DFT results

We ran GGA-PBE on neutral V$_\text{Ge}$ in a sheet of GeSSe (simulation box of 48 atoms) and found that its calculated widest gap near the Fermi level is 0.354 eV and its calculated gap between filled and empty levels is 0.000 eV.
We ran HSE06@PBE on β-Ge3N4 [P63/m] and found that its calculated widest gap near the Fermi level is 3.309 eV and its calculated gap between filled and empty levels is 3.309 eV.
In the lab, Mg0.2Zn0.8O (alloy, wurtzite, P63mc) shows an optical gap of 3.75 eV (film, 300 K, nominal composition, Mg fraction 0.1725 by EDX, Tauc plot of absorption). When ordered Mg$_{0.2}$Zn$_{0.8}$O [#160] is calculated with GGA-PBE, the calculated widest gap near the Fermi level is 0.925 eV and the calculated gap between filled and empty levels is 0.925 eV.
We ran PBE0 on Pb substituting for In in 2H-CuInO2 [P63/mmc] (1 in 8) and found that its calculated widest gap near the Fermi level is 0.657 eV and its calculated gap between filled and empty levels is 0.000 eV.
When neutral V$_\text{Rb}$ in Rb$_{3}$As$_{5}$O$_{9}$ [#157] (simulation box of 34 atoms) is calculated with GGA-PBEsol, the calculated widest gap near the Fermi level is 3.116 eV and the calculated gap between filled and empty levels is 0.000 eV.
In experiments on undoped SrCl2 (Fm-3m), the band gap is 7.5 eV. When Ag$_\text{Sr}$ in fluorite-type SrCl$_{2}$ [#225] (substitution level 1/8) is calculated with r²SCAN, the calculated widest gap near the Fermi level is 4.467 eV and the calculated gap between filled and empty levels is 0.000 eV.
When Sb substituting for Cd in CdZnTiSe4 [I-4] (under -3% of biaxial strain in the (001) plane, 1 in 5) is calculated with GGA-PBEsol (remark: doubtful: the moment doesn't fit the electron count, so bands are partly filled on this k-mesh), the calculated widest gap near the Fermi level is 0.629 eV and the calculated gap between filled and empty levels is 0.000 eV.
We ran r²SCAN on neutral P$_\text{Al}$ in AlGa$_{2}$P$_{2}$As [#156] (simulation box of 24 atoms) and found that its calculated widest gap near the Fermi level is 0.324 eV and its calculated gap between filled and empty levels is 0.000 eV.
We ran PBE+D3(BJ) on Te substituting for Se (site 1 of 2) in In3GaSe2S2 [P3m1] (1 in 8) and found that its calculated widest gap near the Fermi level is 0.459 eV and its calculated gap between filled and empty levels is 0.459 eV.
We ran mBJ on O$_\text{N}$ (site 5 of 8) in ordered Ge$_{1.5}$Si$_{1.5}$N$_{4}$ [#9] (substitution level 1/16) and found that its calculated widest gap near the Fermi level is 3.133 eV and its calculated gap between filled and empty levels is 0.000 eV.
When a neutral Si-on-Ge antisite in GeSiO4 [I41md] (48-atom cell) is calculated with HSE06@PBE, the calculated widest gap near the Fermi level is 5.022 eV and the calculated gap between filled and empty levels is 5.022 eV.
When AlAs (F-43m) is measured, the band gap is 2.2 eV (0 K). When wurtzite AlAs [P63mc] is calculated with PBE+D3, the calculated widest gap near the Fermi level is 1.779 eV and the calculated gap between filled and empty levels is 1.779 eV.
When a neutral Zn interstitial in Zn6SSe4Te [P3m1] (36-atom cell) is calculated with GGA-PBEsol (remark: doubtful), the calculated widest gap near the Fermi level is 0.285 eV.
We ran HSE06@PBE on neutral Al$_\text{In}$ (site 3 of 3) in Al$_{2}$GaIn$_{3}$N$_{6}$ [#156] (simulation box of 36 atoms) and found that its calculated widest gap near the Fermi level is 1.844 eV and its calculated gap between filled and empty levels is 1.844 eV.
In experiments on C (diamond, Fd-3m), the band gap is 5.45 eV (undoped). We ran LDA on B$_\text{C}$ in C [#227] (substitution level 1/32) and found that its calculated widest gap near the Fermi level is 3.996 eV and its calculated gap between filled and empty levels is 0.000 eV.
We ran GGA-PBE on a 2D sheet of BN and found that its calculated widest gap near the Fermi level is 4.604 eV and its calculated gap between filled and empty levels is 4.604 eV.
When GaAlInN3 [P3m1] is calculated with AM05, the calculated widest gap near the Fermi level is 1.328 eV and the calculated gap between filled and empty levels is 1.328 eV.
When In0.5Al0.5N (alloy, wurtzite, P63mc) is measured, the optical gap is 2.56 eV (film, sputtered on sapphire, degenerate n-type 10^20-10^21 cm-3, Burstein-Moss shifted). We ran HSE on ordered In$_{0.5}$Al$_{0.5}$N [#156] and found that its calculated widest gap near the Fermi level is 1.686 eV and its calculated gap between filled and empty levels is 1.686 eV.
When neutral Te$_\text{Se}$ in a sheet of WSeTe (simulation box of 36 atoms) is calculated with GGA-PBE, the calculated widest gap near the Fermi level is 1.361 eV and the calculated gap between filled and empty levels is 1.361 eV.
We ran GGA-PBEsol on As substituting for C (site 4 of 5) in GeSi4C5 [Cm] (1 in 15) and found that its calculated widest gap near the Fermi level is 1.098 eV and its calculated gap between filled and empty levels is 0.000 eV.
We ran HSEsol on Hf$_{8}$S$_{11}$ClSe$_{4}$ [#156] and found that its calculated widest gap near the Fermi level is 1.157 eV and its calculated gap between filled and empty levels is 0.000 eV.
When Zn$_{3}$Cd$_{2}$S$_{3}$Te$_{2}$ [#160] is calculated with HSE, the calculated widest gap near the Fermi level is 1.397 eV and the calculated gap between filled and empty levels is 1.397 eV.
When neutral Ge$_\text{Sn}$ (4-fold site) in ordered Ge$_{0.5}$Sn$_{2.5}$N$_{4}$ [#216] (simulation box of 28 atoms) is calculated with GGA-PBEsol, the calculated widest gap near the Fermi level is 0.298 eV and the calculated gap between filled and empty levels is 0.298 eV.
When MgGeN2 (Pna21) is measured, the band gap is 4.28 eV (film, optical transmittance). When MgGeN$_{2}$ [#156] is calculated with HSE, the calculated widest gap near the Fermi level is 1.443 eV and the calculated gap between filled and empty levels is 1.443 eV.
When Hf$_\text{Ti}$ (5-fold site) in Ti$_{2}$ZrPb$_{3}$O$_{9}$ [#6] (substitution level 1/4) is calculated with HSE, the calculated widest gap near the Fermi level is 3.458 eV and the calculated gap between filled and empty levels is 3.458 eV.
We ran mBJ on Zn$_{5}$S$_{3}$SeTe [#44] and found that its calculated widest gap near the Fermi level is 2.355 eV and its calculated gap between filled and empty levels is 2.355 eV.
When Bi substituting for Pb (site 1 of 3) in Pb3GeSi3C5 [P3m1] (1 in 9) is calculated with r2SCAN0, the calculated widest gap near the Fermi level is 0.591 eV, the calculated gap between filled and empty levels is 0.591 eV and the largest spin moment on one atom is 0.119 μB.
When a 2D sheet of B$_{6}$C$_{3}$SeS$_{2}$ is calculated with HSE, the calculated widest gap near the Fermi level is 2.164 eV and the calculated gap between filled and empty levels is 2.164 eV.
When neutral Al$_\text{Ga}$ in Al$_{2}$GaPAs$_{2}$ [#156] (simulation box of 24 atoms) is calculated with HSE06@PBE, the calculated widest gap near the Fermi level is 1.976 eV and the calculated gap between filled and empty levels is 1.976 eV.
We ran GGA-PBE on Ba2PbHfO6 [P4/mmm] and found that its calculated widest gap near the Fermi level is 1.266 eV and its calculated gap between filled and empty levels is 1.266 eV.
When TiO2 (Pbcn) is measured, the optical gap is 3.18 eV (nanostructure, roughly, taken as an indirect gap, at an unstated temperature, by EELS and diffuse reflectance, on a nanocrystalline powder). We ran LDA on TiO$_{2}$-II [#60] and found that its calculated widest gap near the Fermi level is 2.549 eV and its calculated gap between filled and empty levels is 2.549 eV.
We ran optB88-vdW on Nb substituting for Ti (site 3 of 3) in ZrTi3O8 [Pm] (1 in 6) (remark: doubtful: the moment doesn't fit the electron count, so bands are partly filled on this k-mesh) and found that its calculated widest gap near the Fermi level is 2.879 eV and its calculated gap between filled and empty levels is 0.000 eV.